DFT results

We ran PBEsol on CuPt [Pm-3m, No. 221] and found that its mean density of states in a window of roughly ±0.2 eV centred on EF is 1.248 states/eV per atom and its Fermi velocity averaged over the Fermi surface is 2.895 10⁵ m/s.

When CGe3Pb [Imm2, No. 44] is calculated with MACE-MPA-0 (machine-learned potential), the V/N is 20.2 Å3/atom.

When C5FeSe5 [C2/c] (+2% biaxial strain in the (100) plane) is calculated with DD-RSH-CAM, the calculated VBM–CBM gap is 2.68 eV.

We ran TPSS on Al2CsKPb2 [P4mm, No. 99] and found that its calculated VBM–CBM gap is 0.00 eV.

When As2BK3 [C2/c, No. 15] is calculated with PBEsol, the average electron effective mass is 0.52 m_e.

When B3Cr5 [I4/mcm, No. 140] (-0.75% biaxial strain in the (001) plane) is calculated with r2SCAN, the mean density of states in a window of roughly ±0.4 eV centred on EF is 0.743 states/eV per atom, the energy difference ΔE with respect to the unstrained lattice is 2.078 meV/atom and the mean in-plane stress σ∥ (positive = tensile) is -4.909 GPa.

We ran PBEsol on ordered W0.75Mo0.25O3 [I4mm, No. 107] (+1.2% uniaxial strain along [100]) and found that its threshold energy for strong absorption (10 per micrometer) is 1.863 eV, its optical reflectivity at a wavelength of 589 nm is 22.43 %, its 589 nm refractive index is 2.690, its 193 nm refractive index is 1.481 and its extinction coefficient k at 193 nm is 0.764.

We ran PBEsol on AlIn3N5Sc [Imm2, No. 44] (+1% biaxial strain in the (001) plane) and found that its V/N is 14.2 Å3/atom.

As measured, unstrained Ni3P (I-4) has a volume of 10.98 Å³/atom (diffraction). When trinickel phosphide (Ni3P) [I-4, No. 82] (+1.2% uniaxial strain along [001]) is calculated with PBEsol, the V/N is 10.6 Å3/atom.

We ran r2SCAN on Pd2ZnZr [P63/mmc, No. 194] and found that its mean density of states in a window of roughly ±0.2 eV centred on EF is 0.507 states/eV per atom, its VRH shear modulus G is 44.85 GPa, its aggregate Young's modulus Y (VRH) is 122.6 GPa, its elastic stiffness c11 is 219.9 GPa, its elastic stiffness c12 is 131.5 GPa and its elastic stiffness c13 is 108.6 GPa.

When ordered Zr0.5Ti0.5O2 [Pmmm, No. 47] is calculated with r2SCAN, the directionally averaged hole effective mass (harmonic mean) is 2.207 m_e.

When CuO3Pr [R-3c, No. 167] (+2.25% shear strain between [11-20] and [0001]) is calculated with PBEsol+DMFT, the largest lasting magnetic moment of any d shell in the paramagnetic regime is 0.133 μB, the largest instantaneous d-shell moment m_inst is 0.942 μB and the quasiparticle mass enhancement is 1.341.

When CsO4RbW [I-4, No. 82] is calculated with r2SCAN+rVV10, the average electron effective mass is 0.65 m_e.

When AlCu2Ti [P63/mmc, No. 194] is calculated with r2SCAN-L, the mean density of states in a window of roughly ±0.2 eV centred on EF is 0.449 states/eV per atom.

When antiperovskite AlCLu3 is calculated with PBEsol, the Poisson's ratio νH in the Hill approximation is 0.174, the polycrystalline longitudinal sound velocity is 4.662 km/s, the polycrystalline shear wave velocity is 2.929 km/s and the θD from the mean sound velocity is 350.3 K.

We ran HSEsol on Ga7Ti [Fm-3m, No. 225] (-0.5% biaxial strain in the (001) plane) and found that its mean density of states in a window of roughly ±0.2 eV centred on EF is 0.454 states/eV per atom, its energy difference ΔE with respect to the unstrained lattice is 0.278 meV/atom and its mean in-plane stress σ∥ (positive = tensile) is -0.503 GPa.

When CPb2Sc4 [I4/mmm, No. 139] is calculated with LDA, the formation energy is -0.72 eV/atom.

We ran PBEsol on C14 Os2Pu (+1.5% shear strain between [1-100] and [11-20]) and found that its mean nearest-neighbor separation is 2.739 angstrom, its minimum first-shell distance around Os is 2.557 angstrom and its largest Os–ligand distance in the first coordination shell is 2.723 angstrom.

We ran v2-sregTM on CoLa6Sn2 [P-62m, No. 189] and found that its calculated VBM–CBM gap is 0.00 eV.

We ran AM05 on lithium thiogallate (LiGaS2) [Amm2, No. 38] (remark: doubtful: it includes the strain energy of another functional's geometry) and found that its formation energy is -0.85 eV/atom.

When CaSbNO2 [I4/mcm] is calculated with sX-LDA, the calculated smallest direct gap is 1.243 eV.

We ran PET-OMat-S (machine-learned potential) on AgHfSi2 [P4/nmm, No. 129] and found that its elastic stiffness c44 is 73.46 GPa, its Poisson's ratio νH in the Hill approximation is 0.283, its polycrystalline longitudinal sound velocity is 4.897 km/s, its polycrystalline shear wave velocity is 2.693 km/s and its θD from the mean sound velocity is 348.6 K.

When Li7O6Ta [R3, No. 146] (+4.5% shear strain between [11-20] and [1-100]) is calculated with HSE06 (remark: doubtful), the average electron effective mass is 2.17 m_e.

In the lab, TiO2 (rutile, P42/mnm) shows a Debye temperature of 784.4 K (298 K, from elastic constants, Hill average of single-crystal elastic constants, ultrasonic pulse). When titanium dioxide (TiO2) [Fd-3m, No. 227] is calculated with r2SCAN, the θD from the mean sound velocity is 370.0 K.